Simulation summary

DFT-r2SCAN predicts that Sr3NiRuO6 (R-3c) has a largest spin moment on one atom of 1.560 μB.

DFT-PBEsol predicts that Fe3NiO (Pm-3m) has a largest spin moment on one atom of 2.189 μB.

DFT-PBE predicts that orthorhombic Co2InLu6 (Immm) has a largest spin moment on one atom of 0.000 μB.

PBE+U gives Ba5SrMn6O18 (P-6m2) a largest spin moment on one atom of 3.020 μB.

DFT-HSE06 predicts that rhombohedral Cr2CuScSe6 (R3) (using the CuAlCr2Se6 cell parameters) has a largest spin moment on one atom of 3.100 μB.

PBE+U gives orthorhombic Ga2MnO5 (Cmcm) a largest spin moment on one atom of 3.130 μB.

DFT-PBEsol gives monoclinic NiO4W (P2/c) (-1.5% axial strain in the [001] direction) a largest spin moment on one atom of 1.541 μB, an energy relative to the unstrained cell of 1.867 meV/atom and a uniaxial stress, positive in tension of -3.608 GPa. In experiments on unstrained NiO4W (P2/c), the ordered moment is 2.25 μB (single crystal, for Ni, single-crystal neutron diffraction).

DFT-r2SCAN predicts that Na3Ag3CoO4 (P63mc) has a largest spin moment on one atom of 2.600 μB.

HSEsol gives triclinic CuF6Pb (P-1) (sheared by +1.5% between the [001] and [100] axes) a largest spin moment on one atom of 0.848 μB.

PBE+U gives Na6CrO5 (Cmcm) a largest spin moment on one atom of 2.100 μB.

DFT-r2SCAN predicts that CaMnGeO4 (Pnma) has a largest spin moment on one atom of 4.560 μB.

DFT-PBE gives cubic Ge6Mn4Pd7 (Im-3m) a largest spin moment on one atom of 4.000 μB.